DFT results

According to DFT (PBEsol), t-HfO2 (-1% biaxial strain in the (001) plane) has an energy relative to the unstrained cell of 4.508 meV/atom and a mean in-plane stress, positive in tension of -6.379 GPa.
According to SevenNet-0 (machine-learned potential), HgZnSe2 (P3m1, #156) has a lowest optical phonon at the zone centre (negative if imaginary) of 33.90 cm⁻¹.
According to SevenNet-0 (machine-learned potential), Pb2ScTaO6 (P4/mmm, #123) (remark: without LO-TO splitting) has a highest zone-center phonon frequency of 735 cm-1. Measurements on Pb2ScTaO6 (Fm-3m) find a highest zone-centre phonon of 823 cm⁻¹ (single crystal, Raman scattering).
At the DFT (PBEsol) level, HgSnSTe (P4/mmm, #123) (remark: without LO-TO splitting) shows a highest zone-center phonon frequency of 135 cm-1.
At the PET-OMat-S (machine-learned potential) level, a two-dimensional (2D) nanosheet of GeSc2Te4 (+2.4% uniaxial strain along a shortest lattice vector) shows an energy relative to the unstrained cell of 2.917 meV/atom and a uniaxial stress, positive in tension of 1.776 N/m.
At the PET-OMAD-S (machine-learned potential) level, InAlB2N4 (R3m, #160) shows a formation energy of -0.49 eV/atom.
At the DFT (PBE) level, Cd2SeSO8 (Pm, #6) (+1% biaxial strain in the (001) plane) shows a mean electron effective mass of 0.40 m_e.
At the AM05 level, PtNiGeSi (P2_1/m, #11) shows a volume of 14.1 Å³/atom.